AlB3As4 (space group P-43m), -4.5% biaxial strain in the (001) plane, other dimensions held
functional: DFT (LDA)
electron band mass: 0.31 m0

Ru (ruthenium), (10-10) biaxial strain, ε = -3%
functional: EAM (force field)
volume per atom: 13.3 Å3/atom
measured: unstrained Ru (P63/mmc): volume 13.57 Å³/atom (diffraction)